Calculated properties

1. orthorhombic In₅NP₃As in Imm2, No. 44, -3% uniaxial strain along [100]: SevenNet-l3i5 (machine-learned potential) (remark: without LO-TO splitting) highest phonon wavenumber at q = 0 (without LO–TO splitting) 398 cm^-1
2. rhombohedral Sn₇Se₅Te₂ in R-3m, No. 166: SevenNet-0 (machine-learned potential) (remark: without LO-TO splitting) highest phonon wavenumber at q = 0 (without LO–TO splitting) 155 cm^-1
3. Ag3VSe4 in P-43m: PET-MAD-S 1.6+D3(BJ) (machine-learned potential) (remark: without LO-TO splitting) highest phonon wavenumber at q = 0 (without LO–TO splitting) 310 cm^-1
4. tetragonal GaB₂N₂P in I-4m2, No. 119, +2.4% biaxial strain in the (001) plane, other dimensions held: PET-OMat-S (machine-learned potential) (remark: without LO-TO splitting) highest phonon wavenumber at q = 0 (without LO–TO splitting) 850 cm^-1
5. tetragonal strontium calcium titanium nitride (SrCaTi₂N₄) in P4mm, No. 99: r2SCAN+D3(BJ)-ATM (remark: without LO-TO splitting) highest phonon wavenumber at q = 0 (without LO–TO splitting) 843 cm^-1
6. orthorhombic cesium rubidium palladium fluoride (CsRbPdF₄) in Pmmm, No. 47: DFT-PBEsol (remark: without LO-TO splitting) highest phonon wavenumber at q = 0 (without LO–TO splitting) 520 cm^-1
7. orthorhombic tungsten aluminum oxide (WAlO₄) in Cmmm, No. 65, -1.5% uniaxial strain along [001]: DFT-PBEsol (remark: without LO-TO splitting) highest phonon wavenumber at q = 0 (without LO–TO splitting) 872 cm^-1
8. Ti2Pt2Ni2InAl in P-4m2, at 3 GPa: DFT-PBEsol (remark: without LO-TO splitting) highest phonon wavenumber at q = 0 (without LO–TO splitting) 339 cm^-1
9. orthorhombic barium platinum phosphide (BaPt₂P₄) in Immm, No. 71: PET-OMat-S (machine-learned potential) (remark: without LO-TO splitting) highest phonon wavenumber at q = 0 (without LO–TO splitting) 442 cm^-1
10. ScPtPdZn in I-4m2: DFT-PBEsol (remark: without LO-TO splitting) highest phonon wavenumber at q = 0 (without LO–TO splitting) 263 cm^-1
11. tetragonal HfZr₃Ni₂ intermetallic in P4mm, No. 99: DFT-HSE06 (remark: without LO-TO splitting) highest phonon wavenumber at q = 0 (without LO–TO splitting) 226 cm^-1
12. tetragonal CuIn₂PSe₂ in I-4m2, No. 119, at 4 GPa: DFT-PBEsol (remark: without LO-TO splitting) highest phonon wavenumber at q = 0 (without LO–TO splitting) 333 cm^-1
13. ZnHg3S4 in I-42m: DFT-r2SCAN (remark: without LO-TO splitting) highest phonon wavenumber at q = 0 (without LO–TO splitting) 296 cm^-1
14. tetragonal cadmium tin sulfide (Cd₄SnS₅) in I4/mmm, No. 139, at 1 GPa: DFT-r2SCAN (remark: without LO-TO splitting) highest phonon wavenumber at q = 0 (without LO–TO splitting) 273 cm^-1
15. MoNiGa in I4mm, on the lattice of TaNiGa: MACE-MPA-0 (machine-learned potential) (remark: without LO-TO splitting) highest phonon wavenumber at q = 0 (without LO–TO splitting) 164 cm^-1
16. tetragonal V₄MoAl intermetallic in P4/mmm, No. 123, at 2 GPa: MACE-MPA-0 (machine-learned potential) (remark: without LO-TO splitting) highest phonon wavenumber at q = 0 (without LO–TO splitting) 341 cm^-1
17. rhombohedral In₄NP₃ in R3m, No. 160: DFT-r2SCAN (remark: without LO-TO splitting) highest phonon wavenumber at q = 0 (without LO–TO splitting) 505 cm^-1
18. orthorhombic Ir₆Zn₃Al₂Ga intermetallic in Immm, No. 71, +1.2% shear strain between [001] and [010]: SevenNet-l3i5 (machine-learned potential) (remark: without LO-TO splitting) highest phonon wavenumber at q = 0 (without LO–TO splitting) 314 cm^-1
19. tetragonal PtZnC₄N₄ in P4₂/mcm, No. 132: DFT-r2SCAN (remark: without LO-TO splitting) highest phonon wavenumber at q = 0 (without LO–TO splitting) 2292 cm^-1
20. alarsite (AlAsO₄): DFT-PBEsol (remark: without LO-TO splitting) highest phonon wavenumber at q = 0 (without LO–TO splitting) 992 cm^-1
21. C15 NbCo₂: DFT-PBEsol (remark: without LO-TO splitting) highest phonon wavenumber at q = 0 (without LO–TO splitting) 367 cm^-1
22. tetragonal hafnium niobium silicide (Hf₂NbSi) in P4/mmm, No. 123: PET-OMAD-S (machine-learned potential) (remark: without LO-TO splitting) highest phonon wavenumber at q = 0 (without LO–TO splitting) 267 cm^-1
23. tetragonal YC₂, -1% biaxial strain in the (001) plane: DFT-PBEsol (remark: without LO-TO splitting) highest phonon wavenumber at q = 0 (without LO–TO splitting) 1642 cm^-1
24. monoclinic Pd₅IrAg₂ intermetallic in P2/m, No. 10: DFT-HSE06 (remark: without LO-TO splitting) highest phonon wavenumber at q = 0 (without LO–TO splitting) 223 cm^-1
25. monoclinic zirconium sulfide (ZrS₃) in P2₁/m, No. 11, -1.5% uniaxial strain along [010]: r2SCAN+D3(BJ) (remark: without LO-TO splitting) highest phonon wavenumber at q = 0 (without LO–TO splitting) 540 cm^-1; vs expt.: unstrained ZrS3 (P21/m): highest zone-centre phonon 529 cm⁻¹ (298 K, Ag mode, Raman)
26. tetragonal vanadium sulfide (V₅S₄) in I4/m, No. 87: DFT-r2SCAN (remark: without LO-TO splitting) highest phonon wavenumber at q = 0 (without LO–TO splitting) 421 cm^-1
27. tetragonal MnCo₂Ga₃ intermetallic in P4/mmm, No. 123: PET-OMat-S (machine-learned potential) (remark: without LO-TO splitting) highest phonon wavenumber at q = 0 (without LO–TO splitting) 246 cm^-1
28. Pb2SnSeTe2 in Imm2: PET-OMat-S (machine-learned potential) (remark: without LO-TO splitting) highest phonon wavenumber at q = 0 (without LO–TO splitting) 113 cm^-1
29. cubic Li₄Cl₃Br in Pm-3m, No. 221, -1.2% biaxial strain in the (001) plane: WC (remark: without LO-TO splitting) highest phonon wavenumber at q = 0 (without LO–TO splitting) 342 cm^-1
30. monoclinic potassium yttrium bismuth sulfide (K₂YBiS₄) in P2/m, No. 10, +1.5% uniaxial strain along [100]: DFT-r2SCAN (remark: without LO-TO splitting) highest phonon wavenumber at q = 0 (without LO–TO splitting) 266 cm^-1
31. cubic cesium potassium rhodium hydride (Cs₂KRhH₆) in Fm-3m, No. 225: DFT-r2SCAN (remark: without LO-TO splitting) highest phonon wavenumber at q = 0 (without LO–TO splitting) 1835 cm^-1
32. zinc-blende CdTe in F-43m, +1.6% uniaxial strain along [110], other dimensions held: PBEsol+D3 (remark: without LO-TO splitting) highest phonon wavenumber at q = 0 (without LO–TO splitting) 156 cm^-1; vs expt.: unstrained CdTe (F-43m): highest zone-centre phonon 141 cm⁻¹ (Raman scattering)